{"compound": "RbNa5S6", "space_group": "Amm2, no. 38", "system": "+3% biaxial strain in the (010) plane", "method": "hybrid DFT (HSE06)", "calculated minimum direct band gap [eV]": 2.868}
{"compound": "GaAlAsP", "space_group": "Pm", "system": "-4.5% uniaxial strain along [010]", "method": "HSE06@PBE", "calculated minimum direct band gap [eV]": 1.709}
{"compound": "Cd3Mg3S5Te", "space_group": "P3m1", "system": "+2.25% shear strain between [0001] and [1-100]", "method": "PBE0@PBE", "calculated minimum direct band gap [eV]": 1.688}
{"compound": "SnGeSi2O8", "space_group": "Immm, no. 71", "method": "PW91", "calculated minimum direct band gap [eV]": 2.607}
{"compound": "coesite (SiO2)", "space_group": "C2/c", "expt.": "SiO2 (P42/mnm): optical gap 8.75 eV (single crystal, 290 K, optical absorption threshold)", "method": "DFT (r2SCAN)", "calculated minimum direct band gap [eV]": 6.702}
{"compound": "InGaP2", "space_group": "P3m1, no. 156", "system": "-1.5% biaxial strain in the (10-10) plane", "expt.": "unstrained Ga0.5In0.5P (alloy, F-43m): band gap 1.9 eV (298 K, direct, random alloy (disordered Ga/In))", "method": "HSE06@PBE", "calculated minimum direct band gap [eV]": 1.314}
{"compound": "ferroelectric LiTaO3", "space_group": "R3c", "system": "+3.6% biaxial strain in the (0001) plane", "expt.": "unstrained LiTaO3 (R3c): smallest direct gap 4.9 eV (298 K)", "method": "GLLB-SC", "calculated minimum direct band gap [eV]": 6.115}
{"compound": "Pb3SnSe4", "space_group": "P4/mmm, no. 123", "system": "+1.6% uniaxial strain along [110]", "method": "hybrid DFT (HSE06)", "calculated minimum direct band gap [eV]": 0.418}
{"compound": "MoSSe", "space_group": "P-3m1", "method": "HSE06@PBE", "calculated minimum direct band gap [eV]": 2.200}
{"compound": "Ga2InN3", "space_group": "P-3m1", "method": "HSE06@PBE", "calculated minimum direct band gap [eV]": 2.062}
{"compound": "cubic K2SnBr6", "space_group": "Fm-3m, no. 225", "system": "-1.6% biaxial strain in the (001) plane", "method": "DFT (PBEsol)", "calculated minimum direct band gap [eV]": 0.904}
{"compound": "AgCuCl2", "space_group": "P3m1, no. 156", "method": "DFT (PBE)", "calculated minimum direct band gap [eV]": 0.410}
{"compound": "Li2TaNbO6", "space_group": "R3, no. 146", "system": "+1.2% biaxial strain in the (0001) plane", "method": "hybrid DFT (HSE06)", "calculated minimum direct band gap [eV]": 5.005}
{"compound": "Rb2NaScF6", "space_group": "Fm-3m, no. 225", "method": "optB86b-vdW", "calculated minimum direct band gap [eV]": 7.052}
{"compound": "Na3As", "space_group": "P63/mmc", "method": "MS2", "calculated minimum direct band gap [eV]": 0.540}
{"compound": "WO3", "space_group": "Cmcm", "system": "-3% uniaxial strain along [100]", "expt.": "unstrained WO3 (P21/c): smallest direct gap 3.5 eV (direct optical gap, photoelectrochemical)", "method": "revPBE", "calculated minimum direct band gap [eV]": 1.398}